Simulation summary

We ran PET-OMat-S (machine-learned potential) on Ge8S3Se5 (C2/m) and found that its shear modulus (Hill average) is 33.24 GPa, its Young's modulus (Hill average) is 83.38 GPa, its Poisson's ratio (Hill average) is 0.254, its longitudinal speed of sound in a polycrystal is 4.442 km/s, its transverse speed of sound in a polycrystal is 2.550 km/s and its elastic Debye temperature is 302.0 K. Experiment gives BaTiSi3O9 (P-6c2) a volume of 13.31 Å³/atom (diffraction). We ran r2SCAN on benitoite-type BaTiSi₃O₉ and found that its volume is 13.4 Å³ per atom. We ran PBEsol on ZrTa2Mo3C6 (P2/m) (+0.8% biaxial strain in the (001) plane) and found that its longest distance from C to its first shell of neighbours is 2.287 Å and its strain normal to the (001) plane is -0.618 %. We ran PBEsol on Zn5S2Se2Te (I-4m2) (remark: without LO-TO splitting) and found that its top optical phonon is 302 cm⁻¹. When Sr2TiSnO6 (I4/m) (+2% uniaxial strain along [110]) is calculated with PBE, the lattice constant c is 8.070 Å, the density is 5.542 g/cm³, the mean distance to the nearest neighbour is 2.120 Å, the shortest distance from Sr to its first shell of neighbours is 2.635 Å, the longest distance from Sr to its first shell of neighbours is 3.113 Å and the mean transverse strain is -0.454 %. When a two-dimensional (2D) nanosheet of MoSSe is calculated with HSE03, the computed band gap is 2.05 eV. When In₂Ga₂SSe₃ (No. 156) ((0001) biaxial strain, ε = -0.5%) is calculated with PET-OMat-S+D3(BJ) (machine-learned potential), the volume is 25.9 Å³ per atom. We ran revPBE on ScGa2AlN4 (P-42m) and found that its energy of formation is -0.95 eV per atom. When Mg₄ZnO₅ (No. 71) is calculated with PBE, the computed band gap is 3.56 eV. When Ta₂Nb₃C₅ (No. 38) is calculated with PET-OMAD-S (machine-learned potential), the bulk modulus is 262 GPa. When InNbO2 (R-3m) is calculated with PBEsol, the energy of formation is -1.73 eV per atom. When Ru2HgSi (P4/mmm) (+2.4% uniaxial strain along [110]) is calculated with PBE, the density of states within about 0.2 eV of the Fermi level is 1.075 states/eV per atom and the mean Fermi velocity is 3.090 10⁵ m/s. We ran PBE on CoZnO2 (P3m1) (+0.75% biaxial strain in the (0001) plane) (remark: not the ground state) and found that its net moment is 0.75 μB per atom. As measured, InTe (P63/mmc) has a band gap of 1.8 eV (film, 2 layers, scanning tunnelling spectroscopy). When InTe (No. 194) (-0.8% [112̄0] uniaxial strain) is calculated with HSE06@PBE, the computed band gap is 0.71 eV. We ran LDA on LiInO₂ (No. 129) ((001) biaxial strain, ε = -1.5%) and found that its energy relative to the unstrained cell is 3.095 meV/atom and its mean in-plane stress, positive in tension is -3.028 GPa. We ran MACE-MPA-0 (machine-learned potential) on Fe₄Co₄CN (No. 123) and found that its shear modulus (Hill average) is 100.0 GPa, its Young's modulus (Hill average) is 258.4 GPa, its elastic constant C11 is 370.6 GPa, its elastic constant C12 is 135.7 GPa, its elastic constant C13 is 130.4 GPa and its elastic constant C33 is 329.4 GPa. When MoN (No. 139) is calculated with rev-vdW-DF2, the density of states within about 0.2 eV of the Fermi level is 0.463 states/eV per atom, the mean Fermi velocity is 4.806 10⁵ m/s and the energy relative to the NiAs type structure is 283.1 meV/atom. We ran HSE06@PBE on K2AgTaS4 (Fddd) and found that its computed smallest direct gap is 3.629 eV. When RuSe2 (pyrite, Pa-3) is measured, the density is 8.25 g/cm³. When RuSe₂ (No. 164) is calculated with PBE+D3(BJ), the density is 7.642 g/cm³, the mean distance to the nearest neighbour is 2.481 Å, the lattice constant a is 3.532 Å, the lattice constant c is 5.208 Å and the shortest distance from Ru to another atom is 2.481 Å. When unstrained BaTiO3 (tetragonal, P4mm) is measured, the band gap is 3.3 eV. When BaTiO₃ (No. 38) (+1% equibiaxial strain in (001), other strain components zero) is calculated with HSE03, the computed band gap is 3.55 eV. When a two-dimensional (2D) nanosheet of GeS is calculated with r2SCAN (remark: doubtful: it relaxed to a cell whose proportions differ from the given one's by over 8%), the electron affinity is 3.30 eV. When Ba₂HfRuO₆ (No. 123) ((001) biaxial strain, ε = +0.8%) is calculated with HSE03 (remark: not the ground state; doubtful: the k-mesh, or the interpolation on it, may be too coarse), the net moment is 0.21 μB per atom. We ran PET-OMat-S (machine-learned potential) on Ga₂Al₂SbPAs₂ (No. 39) and found that its longitudinal speed of sound in a polycrystal is 5.126 km/s, its transverse speed of sound in a polycrystal is 2.974 km/s and its elastic Debye temperature is 338.8 K. When ScPb₂SbO₆ (No. 123) (ordering with P4/mmm symmetry, 33% of pairs unlike) is calculated with SevenNet-l3i5 (machine-learned potential), the energy relative to the Fm-3m order is 69.46 meV/atom.